First-principles data

Au3SbSe4 (I-42m) by r²SCAN => V/N 27.0 Å³/atom
GaO (Imm2), -0.5% uniaxial strain along [010] by LAK => V/N 15.9 Å³/atom
TiSi3C4 (P3m1) by PBEsol => V/N 11.0 Å³/atom
Al3As2Sb (I-4m2), (001)-plane biaxial strain: -3% by r²SCAN => V/N 24.2 Å³/atom
Pt2La4Si5Ge (Fmm2) by PBEsol => V/N 21.5 Å³/atom
thallium fluoride (P4/nmm), under an applied pressure of 2 GPa by r2SCAN+rVV10 => V/N 19.1 Å³/atom [observed: TlF (P4/nmm) at ambient pressure: volume = 21.91 Å³/atom (diffraction)]
SnTaTi2 (Cmcm) by MACE-MPA-0 (machine-learned potential) => V/N 17.9 Å³/atom
K2PbF2Cl2 (I4/mmm) by r2SCAN+rVV10+SOC => V/N 25.8 Å³/atom
SrLi4As2 (R-3m) by r²SCAN => V/N 19.1 Å³/atom
BeSiP2 (Pna21) by SevenNet-0 (machine-learned potential) => V/N 16.8 Å³/atom
PdBaO3 (P63/mmc) by MACE-MPA-0 (machine-learned potential) => V/N 15.4 Å³/atom
Nb7Pt (P4/mmm) by GFN1-xTB (tight binding) => V/N 18.3 Å³/atom
IrBaCsH6 (F-43m) by r²SCAN => V/N 16.3 Å³/atom
Mg2HfTiO6 (R3) by MACE-MPA-0 (machine-learned potential) => V/N 11.2 Å³/atom
Ta6C5 (C2/m), (001)-plane biaxial strain: +1% by PBEsol => V/N 11.9 Å³/atom
TePBr (P3m1) by LDA => V/N 24.9 Å³/atom
Mg6GaSn (P4/mmm) by HSE06 => V/N 21.4 Å³/atom
Cu2ZrSc3 (P4/mmm), (001)-plane biaxial strain: +2.4% by PET-OMat-S (machine-learned potential) => V/N 19.7 Å³/atom
CoAs2O6 (P-31m) by TPSSh (remark: not the ground state) => V/N 10.0 Å³/atom
SnMgK2Te4 (I-42m) by PBEsol => V/N 33.0 Å³/atom
CaCu2Cl4 (P-42m) by r2SCAN+D3(BJ) => V/N 24.1 Å³/atom
In6Zr3HfMg2 (I4mm), under an applied pressure of 1.5 GPa by r2SCAN+SOC => V/N 21.6 Å³/atom
rhombohedral barium titanate, (0001)-plane biaxial strain: +2.4% by rigid-ion Morse (force field) (remark: doubtful) => V/N 13.3 Å³/atom [observed: unstrained BaTiO3 (R3m): volume = 12.83 Å³/atom (diffraction)]
Sr6AsN (C2/m) by PBEsol => V/N 38.0 Å³/atom